DFT results

trigonal CrBaNaCl6 (P312, #149) was studied in r2SCAN+U+rVV10, where its formation energy from the elements equals -2.0 eV per atom.
tetragonal Ba2TeF2 (I4/mmm, #139) was studied in r2SCAN+rVV10 shifted to the HSE06 gap, where its n(0) equals 2.07, its electronic dielectric constant equals 4.28, its n at 589 nm equals 2.17, its long-wavelength birefringence equals 0.083, its optical birefringence at 589 nm equals 0.116 and its Abbe value equals 15.
Within r²SCAN, orthorhombic AuCu3Pd4 (Pmma, #51) is found to have an absorption cross section per unit volume of a small sphere in water from 400 to 700 nm of 19 μm²/μm³ and an absorption cross section per unit volume of a small sphere in water from 700 to 1350 nm of 4.6 μm²/μm³.
La5GaTe8 (I-4) was studied in r2SCAN+rVV10, where its formation energy from the elements equals -1.7 eV per atom.
Pt3In (P63/mmc) was studied in r²SCAN, where its volume per atom equals 16 Å3/atom. Measurements on Pt3In (Pm-3m) find a volume of 15.86 Å³/atom (diffraction).
orthorhombic CsOH (Pnma, #62) was studied in r²SCAN, where its volume per atom equals 19 Å3/atom.
Within HSE, monoclinic Sr3B2S6 (C2/m, #12) is found to have a calculated energy band gap of 3.0 eV.
Within r²SCAN, tetragonal Rh2RuTa (P4/mmm, #123) is found to have a density of states at the Fermi energy including spin-orbit interaction of 0.76 per eV per atom and a cohesive energy with SOC of 6.54 eV per atom.